Simulation summary

niobium manganese iron boride (Nb3Mn2FeB4) [Pmmn] by r2SCAN → maximum local magnetic moment 3.78 μB, net magnetization 0.00 T, unsigned degree of spin polarisation at EF 0.0 %, energy change from FM to the most stable non-FM ordering -195 meV per magnetic atom
scandium iron silicide (Sc3Fe2Si3) [Cmcm] by r2SCAN → maximum local magnetic moment 1.81 μB, net magnetization 0.00 T, unsigned degree of spin polarisation at EF 0.0 %, energy change from FM to the most stable non-FM ordering -85 meV per magnetic atom
inverse spinel NiFe2O4 [Imma] by r2SCAN → maximum local magnetic moment 3.82 μB, net magnetization 0.33 T, energy change from FM to the most stable non-FM ordering -300 meV per magnetic atom [lab value: NiFe2O4 (Fd-3m): saturation magnetisation 0.335 T; NiFe2O4 (inverse spinel, Fd-3m): ordered moment 4.73 μB (for Fe, octahedral B site, neutron diffraction)]
Sr2Mn4GeP3 [P4/mmm] by r2SCAN → maximum local magnetic moment 3.60 μB, energy change from FM to the most stable non-FM ordering -370 meV per magnetic atom
sodium vanadium fluoride (NaV2F6) [Pmn2_1] by r²SCAN+U → maximum local magnetic moment 2.11 μB, net magnetization 0.51 T, energy change from FM to the most stable non-FM ordering 8 meV per magnetic atom
Ba-Hg-Ga-Al compound Ba3HgGa2Al3 [P-62m] by r2SCAN → maximum local magnetic moment 0.07 μB, net magnetization 0.00 T, unsigned degree of spin polarisation at EF 2 %, energy change from FM to the most stable non-FM ordering 9 meV per magnetic atom
Co-Ni-Al compound CoNiAl2 [P4/mmm] by r2SCAN → maximum local magnetic moment 0.77 μB, net magnetization 0.18 T, unsigned degree of spin polarisation at EF 23 %, energy change from FM to the most stable non-FM ordering 12 meV per magnetic atom
RbNaVSe3 [C2/c] by r²SCAN+rVV10 (remark: the magnetic order is undecided) → maximum local magnetic moment 1.10 μB, net magnetization 0.07 T, energy change from FM to the most stable non-FM ordering 0.0 meV per magnetic atom
CsCr3OS4 [C2/m] by r2SCAN → maximum local magnetic moment 2.41 μB, net magnetization 0.00 T, energy change from FM to the most stable non-FM ordering -137.2 meV per magnetic atom
La-Co compound LaCo2 [Cmcm] by PBE → maximum local magnetic moment 1.24 μB, net magnetization 0.00 T, unsigned degree of spin polarisation at EF 0.0 %, energy change from FM to the most stable non-FM ordering -2 meV per magnetic atom
Sr2MnScO6 [Fm-3m] by r2SCAN → maximum local magnetic moment 2.30 μB, net magnetization 0.34 T, unsigned degree of spin polarisation at EF 16 %, energy change from FM to the most stable non-FM ordering 25 meV per magnetic atom
FeSbO3 [Ima2] by r2SCAN → maximum local magnetic moment 3.72 μB, net magnetization 0.00 T, energy change from FM to the most stable non-FM ordering -189 meV per magnetic atom
Sc-Mg-Ga compound ScMgGa [P4/nmm] by r2SCAN → maximum local magnetic moment 0.19 μB, net magnetization 0.07 T, unsigned degree of spin polarisation at EF 31 %, energy change from FM to the most stable non-FM ordering 20 meV per magnetic atom
europium silver phosphide (EuAgP) [P6_3/mmc] by PBE → maximum local magnetic moment 6.81 μB, net magnetization 1.22 T, unsigned degree of spin polarisation at EF 100 %, energy change from FM to the most stable non-FM ordering 12 meV per magnetic atom
gadolinium protactinium nitride (GdPa4N5) [P4/nmm] by r2SCAN → maximum local magnetic moment 6.91 μB, net magnetization 0.00 T, energy change from FM to the most stable non-FM ordering -9 meV per magnetic atom
Ca-Co compound CaCo4 [I4/mmm] by PBE → maximum local magnetic moment 1.70 μB, net magnetization 0.96 T, unsigned degree of spin polarisation at EF 48 %, energy change from FM to the most stable non-FM ordering 73.8 meV per magnetic atom
GdBi2O4I [P4/mmm] by PBE → maximum local magnetic moment 6.84 μB, net magnetization 0.00 T, energy change from FM to the most stable non-FM ordering -1 meV per magnetic atom
beryllium iron fluoride (BeFeF4) [I4_1/amd] by r2SCAN → maximum local magnetic moment 3.54 μB, net magnetization 0.00 T, energy change from FM to the most stable non-FM ordering -13 meV per magnetic atom
UTi4N5 [R-3m] by r2SCAN (remark: the magnetic order is undecided) → maximum local magnetic moment 1.19 μB, net magnetization 0.00 T, unsigned degree of spin polarisation at EF 0.0 %, energy change from FM to the most stable non-FM ordering -4 meV per magnetic atom
cesium cobalt iodide (Cs3CoI5) [Fm-3m] by PBE → maximum local magnetic moment 2.31 μB, net magnetization 0.00 T, energy change from FM to the most stable non-FM ordering -1 meV per magnetic atom
CoMnO(PO4) [C2/c] by r²SCAN+rVV10 → maximum local magnetic moment 3.23 μB, net magnetization 0.00 T, energy change from FM to the most stable non-FM ordering -7 meV per magnetic atom
Li4CoFe2O7 [C2] by r²SCAN+U → maximum local magnetic moment 3.68 μB, net magnetization 0.00 T, energy change from FM to the most stable non-FM ordering -251.1 meV per magnetic atom
copper technetium oxide (Cu2TcO3) [C2/m] by r²SCAN+rVV10 → maximum local magnetic moment 1.67 μB, net magnetization 0.00 T, energy change from FM to the most stable non-FM ordering -8.8 meV per magnetic atom
Mn4CoSb4 [P-6m2] by r2SCAN → maximum local magnetic moment 3.95 μB, net magnetization 1.05 T, unsigned degree of spin polarisation at EF 8 %, energy change from FM to the most stable non-FM ordering 17 meV per magnetic atom
iron zinc nitride (Fe12ZnN4) [Im-3] by r2SCAN → maximum local magnetic moment 2.68 μB, net magnetization 0.73 T, unsigned degree of spin polarisation at EF 36 %, energy change from FM to the most stable non-FM ordering -32 meV per magnetic atom
cadmium uranium fluoride (CdUF6) [P-6] by r2SCAN → maximum local magnetic moment 1.69 μB, net magnetization 0.00 T, energy change from FM to the most stable non-FM ordering -7 meV per magnetic atom
KNiBr3 [Pnma] by r²SCAN+rVV10 → maximum local magnetic moment 1.55 μB, net magnetization 0.00 T, energy change from FM to the most stable non-FM ordering -3 meV per magnetic atom
MnI2·2H2O [Pmm2] by r²SCAN+rVV10 → maximum local magnetic moment 3.95 μB, net magnetization 0.00 T, energy change from FM to the most stable non-FM ordering -68 meV per magnetic atom
nickel titanium sulfide (NiTi3S6) [P-31c] by r2SCAN → maximum local magnetic moment 0.93 μB, net magnetization 0.02 T, unsigned degree of spin polarisation at EF 57 %, energy change from FM to the most stable non-FM ordering 20 meV per magnetic atom
manganese fluoride (MnF3) [I4_1/a] by r²SCAN+U → maximum local magnetic moment 3.30 μB, net magnetization 0.66 T [lab value: MnF3 (monoclinic, C2/c): ordered moment 4 μB (for Mn, neutron diffraction)]
FeAsO4 [P-421m] by r²SCAN+U → maximum local magnetic moment 3.98 μB, net magnetization 0.00 T, energy change from FM to the most stable non-FM ordering -72 meV per magnetic atom [lab value: FeAsO4 (P21/c): ordered moment 4.01 μB (for Fe, 4.2 K, time-of-flight neutron powder diffraction)]
gadolinium niobium boride (GdNb2B6) [P6_3/mmc] by r2SCAN → maximum local magnetic moment 6.90 μB, net magnetization 0.90 T, unsigned degree of spin polarisation at EF 4 %, energy change from FM to the most stable non-FM ordering 0.0 meV per magnetic atom